Simulation summary

SevenNet-0 (machine-learned potential) run on antiperovskite Cr3GaN finished: formation energy per atom = -0.36 eV per atom
PBEsol run on La1 Nb1 O4 [P-4m2, tetragonal] finished: hole conductivity effective mass (directional harmonic mean) = 7.240 m0
WC run on K8SeO3 [Pm-3m] finished: hole conductivity effective mass (directional harmonic mean) = 4.333 m0
LDA run on In1 S1 [P63/mmc, hexagonal] finished: V/N = 24.9 Å3/atom [lab value: In1 S1 (Pnnm): volume = 23.29 Å³/atom (diffraction)]
PET-OMat-S (machine-learned potential) run on InBi [R-3m] finished: ΔE relative to F-43m = 30.91 meV per atom
AM05 run on fluorite-type CoSi2 [Fm-3m] finished: density of states within about 0.2 eV of the Fermi energy = 0.338 states/eV per atom, mean magnitude of the group velocity on the Fermi surface = 7.603 10⁵ m/s
r²SCAN run on TiNb2N3 [P4/mmm], +3.38% shear strain between [110] and [001] finished: density of states within about 0.4 eV of the Fermi energy = 0.483 states/eV per atom, E(ε) − E(0) = 3.546 meV per atom, shearing stress = 3.180 GPa
LDA run on ZrNbSiGe [Pmm2], at 6 GPa finished: density of states within about 0.2 eV of the Fermi energy = 0.465 states/eV per atom
PBE run on Mo1 Pt1 Te4, two-dimensional (2D) nanosheet finished: mean nearest-neighbour distance = 2.690 angstrom, thickness between the outermost atoms = 3.880 angstrom, length of lattice vector a = 3.769 angstrom, lattice constant b = 6.293 angstrom, average of the 8 shortest interatomic distances from the Pt site = 2.846 angstrom
PBEsol run on LaAlO3 [Imma], at 3 GPa finished: average electron effective mass = 0.61 m0
r²SCAN run on Ge2 Si2 Ti1 W1 [Amm2, orthorhombic] finished: formation energy per atom = -0.19 eV per atom
GLLB-SC run on Sr2HfTiO6 [Amm2] finished: average electron effective mass = 2.52 m0